First-principles data

Task: estimate the DFT-r2SCAN result for ordered Sc0.4In0.2Al0.4N [I4/mmm] (-2% [001] uniaxial strain).
Answer: electron band mass 0.35 m_e

Task: estimate the DFT-PBE result for ordered Hf0.25Zr0.75O2 [Pmmm] (using the HfTi3O8 cell parameters) (remark: doubtful).
Answer: electron band mass 0.70 m_e

Q: What does PBE+D3(BJ) give for ordered Sb2Se1.5Te1.5 [Pm] (-1% [100] uniaxial strain) (remark: doubtful: the gap is so narrow that the bands may be inverted)?
A: The electron band mass is 0.31 m_e.

Q: What does DFT-PBE give for hexagonal La2O3 [P-3m1] (remark: doubtful)?
A: The electron band mass is 1.45 m_e.

In experiments on GaSb (F-43m) at ambient pressure, the electron mass is 0.042 m_e (averaged).
Task: estimate the DFT-PBEsol result for zinc-blende GaSb (pressurized to 3 GPa).
Answer: electron band mass 0.02 m_e

Q: What does DFT-PBEsol give for Al2Ga3InN6 [P31m]?
A: The electron band mass is 0.20 m_e.

Task: estimate the PBE+D3(BJ) result for demicheleite-(Br) (BiBrS) ([001] axis strained by +2.4%, remaining dimensions unchanged).
Answer: electron band mass 0.39 m_e

Q: What does rVV10 give for N2SiZn [P3m1]?
A: The electron band mass is 0.22 m_e.

Q: What does r²SCAN+D3(BJ)-ATM give for Ba3Zr2S7 [I4/mmm] (-2.4% biaxial strain in the (001) plane)?
A: The electron band mass is 0.24 m_e.

Q: What does optB88-vdW give for ordered SrHf0.5Ti0.5O3 [P4/mmm] (pressurized to 6 GPa) (remark: doubtful)?
A: The electron band mass is 0.65 m_e.

Task: estimate the DFT-PBE result for Al3As3B2P2 [R3m] ((11-20) biaxial strain, ε = -2%).
Answer: electron band mass 0.41 m_e

Task: estimate the DFT-r2SCAN result for SnSiGeO6 [P1] (-4.5% biaxial strain in the (001) plane).
Answer: electron band mass 0.46 m_e

Q: What does revPBE+D3(BJ) give for a 2D form of Bi5SbSeTe8 (strained +2% along both in-plane axes)?
A: The electron band mass is 0.09 m_e.

Q: What does GLLB-SC give for ordered Hf0.5Zr0.5O2 [Pc] (pressurized to 12 GPa) (remark: doubtful)?
A: The electron band mass is 1.96 m_e.

Experiment gives O2Sn (P42/mnm) an electron mass of 0.3 m_e (density-of-states).
Q: What does DFT-PBEsol give for O2Sn [Fddd]?
A: The electron band mass is 0.37 m_e.

Q: What does DFT (LDA) give for ordered MgGa0.5Al1.5O4 [C2/m] ((100) biaxial strain, ε = -1.6%)?
A: The electron band mass is 0.34 m_e.

Q: What does DFT-PBE give for ordered Sn0.25Si0.75O2 [C2/m] (applied [100]–[010] shear of +4.5%)?
A: The electron band mass is 0.35 m_e.

Task: estimate the DFT-r2SCAN result for ordered InTe0.5S0.5 [Fmmm] (remark: doubtful: the gap is so narrow that the bands may be inverted).
Answer: electron band mass 0.55 m_e

Q: What does rev-vdW-DF2 give for BiGeS7Sb3 [P3m1]?
A: The electron band mass is 0.23 m_e.

Experiment gives unstrained Si (Fd-3m) an electron mass of 0.26 mₑ (a conductivity mass).
Task: estimate the DFT (LDA) result for hexagonal diamond Si [P6_3/mmc] ([0001] axis strained by +2.4%, remaining dimensions unchanged).
Answer: electron band mass 0.27 m_e

Q: What does DFT-PBEsol give for Cd4HfO8Sn [P2/m]?
A: The electron band mass is 0.17 m_e.

Q: What does DFT-PBEsol give for Mg4As2S [P-6m2]?
A: The electron band mass is 0.13 m_e.

Q: What does DFT-PBE give for a sheet of HfO2?
A: The electron band mass is 1.47 m_e.

Q: What does WC give for ordered GaP0.4As0.6 [Imm2]?
A: The electron band mass is 0.05 m_e.

Task: estimate the DFT-PBE result for HfO6Pb2Sn [P4/mmm] (using the Pb2TiSnO6 cell parameters).
Answer: electron band mass 0.26 m_e

Task: estimate the DFT-r2SCAN result for GaN3Sc2 [P-3m1].
Answer: electron band mass 0.42 m_e

Q: What does r²SCAN+rVV10 give for ordered InTe0.5Se0.5 [R3m]?
A: The electron band mass is 0.08 m_e.

Q: What does DFT-PBEsol give for ordered ScAl0.5Ga0.5O3 [Cm] (pressurized to 4 GPa)?
A: The electron band mass is 0.59 m_e.

Task: estimate the DFT-PBEsol result for Bi2LuO6Y [P3m1].
Answer: electron band mass 0.45 m_e

Q: What does DFT-PBE give for Li2TaSbO6 [P4/m]?
A: The electron band mass is 0.35 m_e.

Q: What does rev-vdW-DF2 give for In6Se5S [Cm] (remark: doubtful: the gap is so narrow that the bands may be inverted)?
A: The electron band mass is 0.05 m_e.

Q: What does DFT (LDA) give for O5SnW [I4mm]?
A: The electron band mass is 0.92 m_e.